r2SCAN gives TiAlO3 in R-3, rhombohedral (under biaxial strain of +1.5% in the (0001) plane) a volume of 9.7 Å³/atom.
PBEsol predicts that NaAlTiSe4 in I-4, tetragonal has a volume of 28.2 Å³/atom.
PBEsol gives HfTi3Se8 in C2/m, monoclinic (under biaxial strain of -0.75% in the (001) plane) a volume of 21.3 Å³/atom.
SevenNet-0+D3(BJ) (machine-learned potential) gives Cu2Sc2SiGeSe8 in C2, monoclinic a volume of 24.6 Å³/atom.
PBEsol gives WMoPd4 in P4/mmm, tetragonal a volume of 14.7 Å³/atom.
MACE-MPA-0 (machine-learned potential) predicts that Sc4PtZnAlGa in R3m, rhombohedral has a volume of 18.8 Å³/atom.
r²SCAN+SOC predicts that Nb3Zr3VBi2 in P-62m, hexagonal has a volume of 20.9 Å³/atom.
r2SCAN predicts that Y2O2Te in I4/mmm, tetragonal (under biaxial strain of -1% in the (110) plane) has a volume of 18.9 Å³/atom.
r²SCAN+rVV10 gives RaSrCaFeS6 in F-43m, cubic a volume of 23.6 Å³/atom.
PBEsol gives Ir2RhS8 in P-1, triclinic a volume of 16.2 Å³/atom.
HSE06 predicts that MgCd3SeTe3 in Amm2, orthorhombic has a volume of 33.3 Å³/atom.
As measured, Zn3P2 (P42/nmc) has a volume of 18.59 Å³/atom (diffraction). SevenNet-0 (machine-learned potential) predicts that alpha-Zn3P2 in P42/nmc, tetragonal has a volume of 18.9 Å³/atom.
In the lab, SiC (P63mc) shows a volume of 10.34 Å³/atom (8-layer polytype, diffraction). GFN1-xTB (tight binding) gives 8H-SiC a volume of 11.3 Å³/atom.
In the lab, unstrained CdSe (P63mc) shows a volume of 28.05 Å³/atom (diffraction). OFR2 gives hexagonal CdSe (uniaxial strain ε = +1.2% along [1-100]) a volume of 28.3 Å³/atom.
PBEsol gives AuCu8 in I4/mmm, tetragonal a volume of 12.0 Å³/atom.
In experiments on unstrained CoPt (P4/mmm), the volume is 13.34 Å³/atom (diffraction). PET-OMat-S (machine-learned potential) gives L10 CoPt (uniaxial strain ε = -0.5% along [001]) a volume of 13.4 Å³/atom.
r2SCAN predicts that Mg3Hg2STe4 in R3m, rhombohedral has a volume of 32.2 Å³/atom.
mBEEF gives Cs2TlBr3 in Immm a volume of 46.5 Å³/atom.
BEEF-vdW gives YZnAl in P63/mmc, hexagonal a volume of 20.9 Å³/atom.
PBEsol gives Li2RaGeSe4 in I-42m, tetragonal a volume of 26.0 Å³/atom.
LDA gives rock salt NpS a volume of 19.3 Å³/atom.
PET-OMat-S (machine-learned potential) predicts that HgCd3S3Te in R3m, rhombohedral has a volume of 28.6 Å³/atom.
r2SCAN predicts that Sr3LaRuZnO8 in Amm2 (-0.8% biaxial strain in the (100) plane) has a volume of 13.8 Å³/atom.
PET-OMat-S (machine-learned potential) gives La2NiCu in Amm2, orthorhombic a volume of 23.9 Å³/atom.